Simulation summary

crystal & space group & method & static dielectric constant & experiment \\
\hline
FMnO3Sr2 & P4/nmm, tetragonal & r2SCAN+U and HSE06 & 16 & - \\
B2Ba2O5 & P2_1/c, monoclinic & DFT-r2SCAN & 9 & - \\
MgZnGeO4 & P4122 & DFT-r2SCAN & 9 & - \\
NiO3Sn & R-3, rhombohedral & r2SCAN+U and HSE06 & 10 & NiO3Sn (phase not stated): static permittivity = 10 (ceramic, 293 K, at 1 MHz) \\
O5ScTi2 & Cc, monoclinic & r2SCAN+U and HSE06 & 22 & - \\
F3SSr3 & R-3, rhombohedral & DFT-r2SCAN & 10 & - \\
S6SiZn4 & Cc, monoclinic & DFT-r2SCAN & 10 & - \\
C2H6K3O8P & P-1, triclinic & r2SCAN and r2SCAN+rVV10 & 5 & - \\
Ca2NiO6W & P2_1/c, monoclinic & r2SCAN+U and HSE06 & 18 & - \\
H2O14PdS4 & P2_1/c, monoclinic & r2SCAN+rVV10 and HSE06 & 5 & - \\
olivine Cl4Li2Zn & - & DFT-r2SCAN & 8 & - \\
Cs2PtSb2 & Cmcm, orthorhombic & r2SCAN and r2SCAN+rVV10 & 13 & - \\
rhombohedral CsGeCl3 & R3m & r2SCAN and r2SCAN+rVV10 & 11 & - \\
RbTbTe3Zn & Cmcm, orthorhombic & r2SCAN and r2SCAN+rVV10 & 12 & - \\
BiMgSbSr2 & Cmc2_1, orthorhombic & r2SCAN and r2SCAN+rVV10 & 15 & - \\
BiCsF6 & R-3, rhombohedral & DFT-r2SCAN & 5 & - \\
O10Sn4Ti & P-1, triclinic & DFT-r2SCAN & 18 & - \\
BaGa4O7 & Pmn2_1, orthorhombic & DFT-r2SCAN & 13 & - \\
AgInS2 & Pna21 & DFT-r2SCAN & 9 & - \\
AuTa2F12 & P-1 & r2SCAN+rVV10 and HSE06 & 6 & - \\
CaH4MgNi & P2_13, cubic & DFT-r2SCAN & 23 & - \\
Bi2InCrO6 & P21/c & r2SCAN+U and HSE06 & 76 & - \\
GeTeSe & P1 & r2SCAN and r2SCAN+rVV10 & 17 & - \\
AlCoO3 & R-3, rhombohedral & r2SCAN+U & 10 & - \\
α-NaS2Sb & - & DFT-r2SCAN & 24 & - \\
hexagonal GeO2 & - & DFT-r2SCAN & 6 & GeO2 (P42/mnm): static permittivity = 14.5 (single crystal, in the basal plane, infrared reflectance) \\
NaBa4B3N6 & Im-3m & DFT-r2SCAN & 17 & - \\
HfO6V2 & Cm, monoclinic & r2SCAN+U and HSE06 & 26 & - \\
La2O7Zr2 & Cmc2_1, orthorhombic & DFT-r2SCAN & 38 & La2O7Zr2 (Fd-3m): static permittivity = 25 (ceramic) \\
B6CrO18Sr6Y & R-3, rhombohedral & r2SCAN+U and HSE06 & 10 & - \\
B2Ga2O7Sr & Cmcm, orthorhombic & DFT-r2SCAN & 9 & - \\
Ca3MnN3 & P6_3/m, hexagonal & r2SCAN+U and HSE06 & 15 & - \\